Computed values

Li2Co2O5 (space group P-1) / r2SCAN+U / largest atom-resolved magnetic moment 0.97 μ_B / J_s 0.00 T / FM stabilisation energy against the most favourable competing order -12 meV per magnetic atom
Sr₂GaTaO₆ (space group No. 87) / DFT (r2SCAN) / V/N 12.3 Å³ per atom [expt.: volume = 12.27 Å³/atom (298 K, diffraction)]
Ag2BaSiTe4 (space group I222) / DFT (r2SCAN) / calculated band gap E_g 0.00 eV
V3OF5 (space group Pmn21), transition: Curie / r2SCAN fit to orders / magnon bandwidth W from a fit to the energies of magnetic configurations 234 meV / spin wave stiffness coefficient from exchange constants fitted to spin configurations 12 meV Å²
RbAcHgTe3 (space group Cmcm) / DFT (r2SCAN) / formation enthalpy -1.26 eV atom⁻¹
Ca₂Pd₆Cd₁₁ (space group No. 166) / DFT (r2SCAN) / formation enthalpy -0.39 eV atom⁻¹
BeFe₂O₄ (space group No. 227) / r2SCAN+U / ρ_calc 4.68 g/cm³ / E_compound − E_competing phases 164 meV per atom
CsK₂P (space group No. 225) / a fit to the RPA's screening (on r2SCAN's bands) / inverse screening length μ 1.13 Å⁻¹
NaV₂O₅ (space group No. 63) / r2SCAN+U / V/N 14.0 Å³ per atom [expt.: NaV2O5 (Pmmn): volume = 12.25 Å³/atom (295 K, diffraction)]
MoRuSi (space group No. 62) / DFT (r2SCAN) / formation enthalpy -0.40 eV atom⁻¹
CsCoS2 (space group I-42d) / DFT (r2SCAN) / V/N 26.6 Å³ per atom
Cs₂TlCrF₆ (space group No. 225) / r2SCAN+U / V/N 19.3 Å³ per atom
low-cristobalite GaPO₄ / r2SCAN0 / V/N 14.1 Å³ per atom [expt.: volume = 13.89 Å³/atom (diffraction)]
cubic Laves phase CaAl₂ / DFT (r2SCAN) / ρ_calc 2.46 g/cm³ / E_compound − E_competing phases -31 meV per atom / E_coh per atom 3.45 eV atom⁻¹ / D(E_F) 0.41 per eV per atom [expt.: density = 2.405 g/cm³ (X-ray density)]
rhombohedral FeF3 (space group R-3c) / r2SCAN+U+rVV10 / V/N 12.1 Å³ per atom [expt.: volume = 12.98 Å³/atom (diffraction)]
Eu₂NiWO₆ (space group No. 87) / DFT (r2SCAN) / total magnetic moment per atom 1.20 μB per atom
CsMnTiOF₅ (space group No. 74) / r2SCAN+U / formation enthalpy -3.28 eV atom⁻¹
YPt2Si2 (space group I4/mmm) / DFT (r2SCAN) / total magnetic moment per atom 0.00 μB per atom
K₂MnPdF₆ (space group No. 123) / r2SCAN+U / total magnetic moment per atom 0.70 μB per atom
scheelite-type NaReO₄ / hybrid DFT (HSE06) / calculated band gap E_g 5.13 eV
ordered Mg₀.₅Zn₀.₅S (space group No. 122) / r2SCANh / formation enthalpy -1.34 eV atom⁻¹
Y₂Cu₂In (space group No. 127), element: H / DFT (r2SCAN) / average binding energy E_b of H in the voids of the host lattice 0.69 eV atom⁻¹ / volumetric strain ΔV/V_0 due to filling with H 2.6 % / number of H atoms inserted per formula unit 2 / energy above competing phases after full H insertion 67 meV per atom / unsigned volume change on hydrogen uptake, per atom taken up 1.3 Å³
Ra2FeGeO6 (space group Pmc21) / r2SCAN+U / ρ_calc 6.78 g/cm³ / E_compound − E_competing phases 85 meV per atom
BaB₂O₄ (space group No. 14) / DFT (r2SCAN) / formation enthalpy -2.90 eV atom⁻¹
Li₃Al₂(PO₄)₃ (space group No. 1) / DFT (r2SCAN) / formation enthalpy -2.69 eV atom⁻¹
W2Si2N5 (space group P3m1) / DFT-PBE / V/N 11.1 Å³ per atom
HfZr₂O₂ (space group No. 38) / DFT (r2SCAN) / ρ_calc 8.69 g/cm³ / E_coh per atom 6.97 eV atom⁻¹ / D(E_F) 0.094 per eV per atom
LaLuSe₃ (space group No. 63) / DFT (r2SCAN) / ρ_calc 6.83 g/cm³ / E_compound − E_competing phases -6 meV per atom / E_coh per atom 5.41 eV atom⁻¹
Bi2GeO4F2 (space group I4/mmm) / DFT-PBE / V/N 13.6 Å³ per atom
HfOS (space group No. 166) / r2SCAN+rVV10 / V/N 16.5 Å³ per atom
Li₅Sr (space group No. 191) / DFT (r2SCAN) / formation enthalpy 0.00 eV atom⁻¹
Sr3Co2O7 (space group I4/mmm) / DFT (r2SCAN) / formation enthalpy -2.15 eV atom⁻¹